{"compound": "orthorhombic iron monoboride (FeB)", "space_group": "Cmcm", "method": "PBEsol", "magnetic moment [μB per atom]": 0.57, "experiment": "FeB (Pnma): saturation moment per atom = 0.56 μB (extrapolated to 0 K)"}
{"compound": "awaruite (Ni3Fe)", "method": "PW91", "magnetic moment [μB per atom]": 1.16, "experiment": "saturation moment per atom = 1.183 μB (magnetic induction)"}
{"compound": "AgRh", "space_group": "P4/mmm", "method": "LAK", "magnetic moment [μB per atom]": 0.59}
{"compound": "A15 vanadium-gallium", "space_group": "Pm-3n", "method": "PBEsol", "remark": "doubtful", "magnetic moment [μB per atom]": 0.12}
{"compound": "orthorhombic KFeCl3 (001) surface", "space_group": "Pnma", "system": "21.3 Å slab", "method": "LDA", "magnetic moment [μB per atom]": 0.80}
{"compound": "Heusler VMn2Al", "space_group": "Fm-3m", "method": "r²SCAN+rVV10", "remark": "doubtful", "magnetic moment [μB per atom]": 0.96, "experiment": "saturation moment per atom = 0.485 μB (full Heusler, 5 K, magnetisation)"}
{"compound": "Fe3Si", "space_group": "Fm-3m", "system": "(110) surface, 7.8 Å film", "method": "PBEsol", "magnetic moment [μB per atom]": 1.42}
{"compound": "orthorhombic TiMn2Sn (100) surface", "space_group": "Ama2", "system": "4.4 Å slab", "method": "PBEsol", "remark": "doubtful", "magnetic moment [μB per atom]": 1.08}